{"formula": "Zr3Bi2", "sg": "R-3m", "xc": "r2SCAN", "density [g/cm³]": 8.832, "mean distance to the nearest neighbour [Å]": 3.063, "lattice constant a [Å]": 6.342, "lattice constant c [Å]": 22.40, "mean distance from the Zr site to its 11 nearest neighbours [Å]": 3.157}
{"formula": "ordered In0.75Ga0.25Se0.75S0.25", "sg": "Cm, No. 8", "case": "2 GPa", "xc": "HSE06+D3(BJ)", "remark": "without LO-TO splitting", "highest zone-center phonon frequency [cm⁻¹]": 308}
{"formula": "ilmenite-type cadmium metastannate", "xc": "AK13", "mean electronic relative permittivity": 3.936, "long-wavelength refractive index (mean over directions)": 1.984}
{"formula": "CeAgGe", "sg": "P63mc", "xc": "PET-OMat-S (machine-learned potential)", "formation energy [eV per atom]": -0.5}
{"formula": "SrCuSeF", "sg": "P4/nmm, No. 129", "xc": "r2SCAN", "volume [Å³ per atom]": 18, "experimental value": "volume 18.25 Å³/atom (diffraction)"}
{"formula": "LuNi4Ge", "sg": "F-43m, No. 216", "xc": "HSE06", "lowest optical phonon at the zone centre (negative if imaginary) [cm⁻¹]": 47.55}
{"formula": "D019 Fe3Ga", "xc": "HSE06", "remark": "doubtful", "volume [Å³ per atom]": 13, "experimental value": "Fe3Ga (Pm-3m): volume 12.45 Å³/atom (diffraction)"}
{"formula": "Cu2TlAlS4", "sg": "I-42m, No. 121", "xc": "PBEsol", "bulk modulus [GPa]": 77}